Simulation summary

According to SCAN+rVV10, trigonal AgCo2Mg6 (space group P-3m1, #164) has a net moment of 0.36 μB/atom.

According to HSE06 hybrid DFT, tetragonal Al2GeSe (space group I-42d, #122) (-2.4% biaxial strain in the (001) plane, other dimensions held) has a mean distance to the nearest neighbour of 2.426 Å, a shortest distance from Ge to its first shell of neighbours of 2.401 Å and a longest distance from Ge to its first shell of neighbours of 2.401 Å.

According to PET-MAD-S 1.6+D3(BJ) (machine-learned potential), triclinic C4H5BrN2O (space group P-1, #2) (at 1 GPa) has a volume of 9.9 Å³/atom. As measured, C4H5BrN2O (P-1) at ambient pressure has a volume of 11.53 Å³/atom (293 K, diffraction).

At the HSE06 hybrid DFT level, monoclinic Be2Si2BiAs3 (space group C2, #5) shows an onset of strong absorption (10 per μm) of 2.651 eV, a reflectance at 589 nm of 32.57 %, a refractive index at 589 nm of 3.659, an extinction coefficient at 589 nm of 0.027, a refractive index at 193 nm of 1.855 and an extinction coefficient at 193 nm of 2.881.

According to GGA-PBEsol, AgBi2S3F (space group P21/m) has an onset of strong absorption (10 per μm) of 1.702 eV, a reflectance at 589 nm of 48.43 %, a refractive index at 589 nm of 4.862, an extinction coefficient at 589 nm of 1.830, a refractive index at 193 nm of 1.213 and an extinction coefficient at 193 nm of 1.937.

According to GGA-PBEsol, tetragonal Co4WTi5 (space group P4/mmm, #123) (at 5 GPa) has a density of states within about 0.2 eV of the Fermi level of 1.004 states/eV per atom.

At the GGA-PBEsol level, tetragonal MnAgSi (space group P4/nmm, #129) shows an energy of formation of -0.04 eV/atom.

According to PBEsol+DMFT, cubic ordered Nb3Al0.5Ga0.5 (space group Pm-3, #200) has a computed band gap of 0.00 eV.

According to HSE06 hybrid DFT, tetragonal Fe3B (space group I-42m, #121) (+3% biaxial strain in the (001) plane) has a net moment of 1.98 μB/atom.

According to PET-OMat-S+D3(BJ) (machine-learned potential), tetragonal HgCuNaSiS4 (space group I-4, #82) has a lowest optical phonon at the zone centre (negative if imaginary) of 37.83 cm⁻¹.

At the PBEsol+SOC level, tetragonal GaNi2Ru (space group P4/mmm, #123) shows a computed band gap of 0.00 eV.

According to GGA-PBEsol, orthorhombic CoSc2As (space group Amm2, #38) has a transverse speed of sound in a polycrystal of 3.201 km/s and an elastic Debye temperature of 414.4 K.